Formula & Space group & Case & Theory & Theoretical energy gap [eV] & experimental value \\
\hline
HgCd$_2$MgS$_4$ & #156 & - & revPBE & 0.89 & - \\
rhombohedral TiBaO$_3$ & - & - & GW (G0W0@LDA) & 3.98 & TiBaO3 (P4mm): band gap 3.1 eV (undoped, approximate) \\
Re$_2$Ta$_2$S$_5$Te$_3$ & #8 & - & r2SCAN+D3(BJ)-ATM & 0.00 & - \\
γ-GaSe & - & ε$_{biax}$ = +3% in the (0001) plane & HSEsol & 0.77 & unstrained GaSe (R3m): band gap 2.1 eV (Photoluminescence) \\
alpha-GaN & - & - & GW (G0W0@PBE) & 3.13 & band gap 3.39 eV (2H, 300 K) \\
alpha-quartz SiO$_2$ & #154 & - & HSE & 7.53 & band gap 9.0 eV (quartz, approximate) \\
VWSi4 & C2/m & +2% uniaxial strain along [010] & r²SCAN & 0.00 & - \\
Ruddlesden-Popper SnSr$_2$O$_4$ & #139 & keeping the Sr$_2$ZrO$_4$ lattice & GGA-PBE & 2.10 & unstrained SnSr2O4 (Cmce): optical gap 4.6 eV (roughly, at an unstated temperature, by optical absorption) \\
PbHfO$_4$ & #115 & under 5 GPa pressure & GGA-PBE & 0.62 & - \\
SnGeSe2 & Pmc21 & -0.75% biaxial strain in the (001) plane & GW (G0W0@PBEsol) & 0.73 & - \\
PbAl2ZrO6 & R32 & - & GGA-PBE & 2.20 & - \\
Mg$_3$P$_2$ & #224 & - & HSE06@PBE & 1.80 & Mg3P2 (Ia-3): band gap 1.6 eV (approximate value) \\
Ga3P2As & Cm & Imm2 order & GGA-PBEsol & 1.30 & - \\
Ni$_3$Pd$_3$FeMn & #38 & - & optB88-vdW & 0.00 & - \\
HfTiO4 & I41md & +2.25% biaxial strain in the (001) plane, other dimensions held & HSE & 3.84 & HfTiO4 (orthorhombic, Pbcn): optical gap 3.42 eV (nanostructure, nanocrystalline sputtered film, allowed indirect transition, optical transmission) \\
AlInO$_3$ & #161 & keeping the GaAlO$_3$ lattice & GGA-PBE & 2.83 & - \\
Si$_3$C$_2$ & #8 & under uniaxial strain of -1.6% in the [010] direction & GGA-PBEsol & 0.00 & - \\
WHfN$_2$ & #187 & ε$_{biax}$ = +4.5% in the (0001) plane & GGA-PBE & 0.00 & - \\
Nb$_4$CN$_3$ & #8 & - & DFT-LDA & 0.00 & - \\
wurtzite InN & #186 & [11$\bar{2}$0]–[0001] shear strain: +0.75% & PBE+D3(BJ) & 0.00 & unstrained InN (P63mc): band gap 0.7 eV (300 K, direct) \\
GaInN$_2$ & #115 & (001) plane strained biaxially by +1%, remaining dimensions unchanged & HSE06@PBE & 1.25 & In0.5Ga0.5N (alloy, wurtzite, P63mc): band gap 1.75 eV (film, 295 K, optical absorption) \\
MoAl12 & Im-3 & +0.75% shear strain between [110] and [001] & GGA-PBEsol & 0.00 & - \\
2H-SnS2 & P-3m1 & -1% uniaxial strain along [1-100] & HSE & 1.86 & unstrained SnS2 (CdI2 type, berndtite, P-3m1): band gap 2.2 eV \\
VCrCl6 & - & sheet, +3% biaxial strain in its plane & r²SCAN & 0.00 & - \\
Bi$_2$SbS$_3$ & #164 & keeping the Bi$_2$SbSe$_3$ lattice & r²SCAN & 0.00 & - \\
HfTi & #25 & - & optB88-vdW & 0.00 & - \\
Al$_2$InAs$_3$ & #21 & under uniaxial strain of -1.6% in the [010] direction & HSE06@PBE & 1.82 & - \\
ZrHfSi$_2$O$_8$ & #47 & keeping the HfTiSi$_2$O$_8$ lattice & r²SCAN & 2.49 & - \\
beta-Ge3N4 & P63/m & +2.4% biaxial strain in the (0001) plane, other dimensions held & HSE & 2.84 & - \\
In$_4$Se$_3$S & #160 & under 4 GPa pressure & PBE+D3(BJ) & 0.46 & - \\
K5RbS6 & Amm2 & -3% biaxial strain in the (100) plane & r2SCAN+D4 & 1.73 & - \\
Si3Ge3N8 & Pm & +2.4% biaxial strain in the (001) plane & GGA-PBE & 2.71 & - \\